At the AM05 level, AgSbO3 (space group Pm-3m) (remark: doubtful) shows a density of states within about 0.2 eV of the Fermi level of 0.169 states/eV per atom.
At the HSE06@PBE level, Ge1 Hf2 O8 Si1 (space group I-4m2) (+3% shear strain between [110] and [001]) shows a computed band gap of 6.78 eV.
At the hybrid DFT (HSE06) level, a sheet of HfSn2Se6 shows an ionization energy of 6.63 eV.
At the r2SCAN0 level, Al1 K1 O6 Zr2 (space group Amm2) shows a computed smallest direct gap of 5.958 eV.
According to DFT (LDA), B1 Os2 Sb1 (space group P21) has a density of states within about 0.2 eV of the Fermi level of 0.722 states/eV per atom.
At the GFN1-xTB (tight binding) level, Al4 Ga2 N1 P5 (space group P3m1) (remark: without LO-TO splitting) shows a top optical phonon of 526 cm-1.
According to optB88-vdW, C3 Hf2 Ti1 (space group I4/mmm) has a volume of 11.8 Å³/atom.
According to WC, Co1 Mn1 Pd3 Pt3 (space group P-4m2) has a density of states within about 0.2 eV of the Fermi level of 1.212 states/eV per atom, a spin polarisation near the Fermi level of -26.43 % and a largest spin moment on one atom of 3.853 μB.
According to RPBE, HfTaSi4 (space group F222) has a density of states within about 0.2 eV of the Fermi level of 0.237 states/eV per atom.
At the SevenNet-0 (machine-learned potential) level, ZrMnCoAl (space group F-43m) shows a volume of 14.3 Å³/atom.
According to DFT (PBE), C2 Ga1 In1 Mn6 (space group P4/mmm) (-1.5% biaxial strain in the (001) plane) has a density of states within about 0.2 eV of the Fermi level of 0.661 states/eV per atom, a spin polarisation near the Fermi level of -45.97 %, a largest spin moment on one atom of 2.559 μB and a mean in-plane stress, positive in tension of -7.618 GPa.
At the DFT (PBEsol) level, ordered Hf0.5Zr0.5In3 (space group I4mm) shows an energy of formation of -0.22 eV/atom.
According to DFT (r2SCAN), Fe1 O6 Ru1 V1 (space group P42nm) has a largest spin moment on one atom of 4.050 μB.
According to PET-MAD-S 1.6 (machine-learned potential), SrSiN2 (space group P4/nmm) has an energy of formation of -1.11 eV/atom.
At the PET-OMat-S (machine-learned potential) level, Ga2 Ge2 Te5 (space group P-3m1) shows a volume of 28.3 Å³/atom.
According to DFT (r2SCAN), Fe2 Mn1 Ni8 Pt1 (space group P4mm) has a density of states within about 0.4 eV of the Fermi level of 0.560 states/eV per atom, a spin polarisation near the Fermi level of -46.60 % and a largest spin moment on one atom of 3.712 μB.
According to MACE-MPA-0 (machine-learned potential), RuRh (space group Pm-3m) has a volume of 14.6 Å³/atom.
At the MS2 level, a sheet of BiSbS3 shows an electron affinity of 5.26 eV.
According to PET-OMat-S (machine-learned potential), Bi1 O3 Sc1 (space group R3m) has a volume of 15.1 Å³/atom. When Bi1 O3 Sc1 (C2) is measured, the volume is 13.73 Å³/atom (diffraction).
According to PET-OMat-S (machine-learned potential), ordered Ta0.125Nb0.875C (space group P2/m) (-1% biaxial strain in the (001) plane) has an energy relative to the unstrained cell of 3.339 meV/atom and a mean in-plane stress, positive in tension of -4.787 GPa.
According to WC, ordered Sr0.5Ca0.5S (space group P4/mmm) has a computed smallest direct gap of 2.305 eV.
At the DFT (PBEsol) level, chalcopyrite AgGaS2 (space group I-42d) shows a lowest optical phonon at the zone centre (negative if imaginary) of 34.93 cm⁻¹.
At the PET-OMAD-S (machine-learned potential) level, O6 Si2 Sn1 (space group C2) (+1% uniaxial strain along [100]) shows an energy relative to the unstrained cell of 0.175 meV/atom and a uniaxial stress, positive in tension of 0.393 GPa.
At the PET-OMat-S (machine-learned potential) level, ZrTiV2Si4 (space group Pmm2) (remark: without LO-TO splitting) shows a top optical phonon of 404 cm-1.
According to DFT (r2SCAN), NaCdBO3 (space group C2/c) has a mean electron mass of 0.44 m_e.
At the GLLB-SC level, Al1 Ga1 O3 (space group Cm) (+1.5% uniaxial strain along [100]) shows a mean electron mass of 0.37 m_e.
At the PET-OMAD-S (machine-learned potential) level, S1 Se1 W1 (space group P-3m1) (P-3m1 order with 15% unlike pairs) (remark: doubtful: it includes the strain energy of another functional's geometry) shows an energy of formation of -0.74 eV/atom.
According to PET-OMat-S (machine-learned potential), L12 Fe3Al (remark: without LO-TO splitting) has a top optical phonon of 348 cm-1.
According to DFT (r2SCAN), Ge2Si3 (space group C2/m) (+2% biaxial strain in the (001) plane) has a mean electron mass of 0.26 m_e.
According to DFT (PBEsol), Cu2 Ge2 Th1 (space group I4/mmm) has a density of states within about 0.2 eV of the Fermi level of 0.362 states/eV per atom.
According to r2SCAN+rVV10, orthorhombic Ag3Sn has a density of states within about 0.2 eV of the Fermi level of 0.244 states/eV per atom.
At the PBE+U level, Cs3 La1 O8 V2 (space group P21/m) shows an energy of formation of -2.72 eV/atom.